face-centered cubic Au by PET-OMAD-S (machine-learned potential) -> atomic volume 17 Å^3/atom [expt.: volume = 16.96 Å³/atom (diffraction)]
MgZn5O6 (Cm), -0.8% biaxial strain in the (001) plane by DFT (LDA) -> atomic volume 11 Å^3/atom
Pb4S2SeTe (R3m) by DFT-PBE -> atomic volume 30 Å^3/atom
B2AsSb (P-4m2), (001) plane strained biaxially by -1% by DFT (LDA) -> atomic volume 15 Å^3/atom
Sn4S3Se2Te3 (Pm), uniaxial [010] strain of -3.6% by PBE+D3(BJ) -> atomic volume 26 Å^3/atom
CoNi3Ge2Si2 (Pm), (001) plane strained biaxially by -0.75% by PET-OMat-S (machine-learned potential) -> atomic volume 13 Å^3/atom
δ-NbN by DFT-PBEsol -> atomic volume 10 Å^3/atom [expt.: volume = 10.52 Å³/atom (diffraction)]
V12AlSn3 (Pmmm) by DFT-PBE -> atomic volume 15 Å^3/atom
fcc In by DFT (LDA) -> atomic volume 24 Å^3/atom [expt.: In (I4/mmm): volume = 26.02 Å³/atom (diffraction)]
Te (Pmc21) by r2SCAN+rVV10 -> atomic volume 33 Å^3/atom [expt.: Te (P3121): volume = 34.00 Å³/atom (diffraction)]
TiSiN2O (P2_1) by DFT-r2SCAN -> atomic volume 14 Å^3/atom
In2GaAlAs4 (indium gallium aluminum arsenide) (I-4) by DFT-PBEsol -> atomic volume 25 Å^3/atom
MoSiC2 (R3m), (10-10) plane strained biaxially by -2.4% by DFT-PBE -> atomic volume 11 Å^3/atom
BaSrTi2O6 (barium strontium titanium oxide) (Amm2), uniaxial [001] strain of -3% by DFT-PBEsol -> atomic volume 12 Å^3/atom
Cd3Pr intermetallic (R-3m) by DFT-PBE -> atomic volume 25 Å^3/atom
YAlO3 (yttrium aluminum oxide) (C2/m) by DFT-PBE -> atomic volume 12 Å^3/atom [expt.: YAlO3 (P63/mmc): volume = 12.34 Å³/atom (diffraction)]
NaBiTi2O6 (sodium bismuth titanium oxide) (C2/m) by DFT-r2SCAN -> atomic volume 15 Å^3/atom
Sn2GaNbO6 (tin gallium niobium oxide) (P4/mmm) by DFT-PBE -> atomic volume 13 Å^3/atom
β-Ge3N4 (P6_3/m), (0001) plane strained biaxially by +1.2% by DFT-PBE -> atomic volume 13 Å^3/atom
Y3Si6N11 (P4bm) by PET-OMAD-S (machine-learned potential) -> atomic volume 12 Å^3/atom
rock-salt ZnO (Fm-3m) by PET-OMat-S (machine-learned potential) -> atomic volume 10 Å^3/atom [expt.: ZnO (P63mc): volume = 11.90 Å³/atom (298 K, diffraction)]
PbCdS2 (R3m), at 2 GPa by DFT-PBE -> atomic volume 29 Å^3/atom
GaN (gallium nitride) (P-6m2), at a pressure of 10 GPa by DFT (LDA) -> atomic volume 9 Å^3/atom [expt.: GaN (P63mc) at ambient pressure: volume = 11.52 Å³/atom (diffraction)]
β-Sb2Te3 by SevenNet-l3i5+D3(BJ) (machine-learned potential) (remark: doubtful: it relaxed to a cell whose proportions differ from the given one's by over 8%) -> atomic volume 31 Å^3/atom [expt.: Sb2Te3 (R-3m): volume = 31.97 Å³/atom (302 K, diffraction)]